Calculated properties

rock-salt CsBr (Fm-3m), -4.5% biaxial strain in the (001) plane by PBEsol -> computed lowest direct band-gap energy E<sub>dir</sub> 4.277 eV; vs measured: unstrained CsBr (CsCl type, Pm-3m): band gap 7.3 eV (mostly low-temperature values)
InSc<sub>2</sub>BN<sub>4</sub> (Cm, no. 8), biaxially strained by -1.5% in the (010) plane by r2SCAN -> effective mass of electrons 0.22 m_0
LuCoC<sub>2</sub> (Amm2, no. 38) by PBEsol -> DOS within ~0.2 eV of E<sub>F</sub> 0.403 states/eV per atom, mean Fermi speed 2.528 10⁵ m/s
MgCd2ZnS4 (P3m1) by SevenNet-0+D3(BJ) (machine-learned potential) -> c<sub>44</sub> 15.78 GPa, Poisson's ratio (Hill) 0.362, v<sub>L</sub> (polycrystal) 4.613 km s⁻¹, transverse elastic wave velocity in the polycrystal 2.145 km s⁻¹, Debye temperature from elastic wave velocities 252.9 K
MgZn<sub>5</sub>O<sub>6</sub> (Cm, no. 8) by LDA -> formation energy per atom -1.8 eV per atom
ordered Ta<sub>1.5</sub>Nb<sub>0.5</sub>O<sub>5</sub> (Pmm2, no. 25) by PBE -> volume 13 A^3/atom
hcp thulium (P6<sub>3</sub>/mmc, no. 194), biaxially strained by +3% in the (0001) plane by r2SCAN -> computed electronic band gap 0.0 eV; vs measured: unstrained Tm (P63/mmc): band gap 0 eV (a metal, no gap)
pyrite-type platinum diphosphide by SevenNet-l3i5 (machine-learned potential) -> volume 16 A^3/atom; vs measured: volume 15.40 Å³/atom (diffraction)
Zn<sub>3</sub>SeTe<sub>2</sub> (Cmc2<sub>1</sub>, no. 36), (001)-plane biaxial strain: +4.5%, cell clamped out of plane by PBE -> computed lowest direct band-gap energy E<sub>dir</sub> 0.702 eV
KGdCr<sub>2</sub>O<sub>6</sub> (P4/mmm, no. 123), biaxially strained by -1.5% in the (001) plane by PET-OMat-S (machine-learned potential) -> strain energy 3.846 meV per atom, mean biaxial stress (tension positive) -3.540 GPa
MgO (magnesium oxide) by GW (G0W0 from LDA) -> computed lowest direct band-gap energy E<sub>dir</sub> 7.186 eV; vs measured: band gap 7.8 eV (magnesia)
TaWC<sub>2</sub> (P4/mmm, no. 123) by PBE -> volume 11 A^3/atom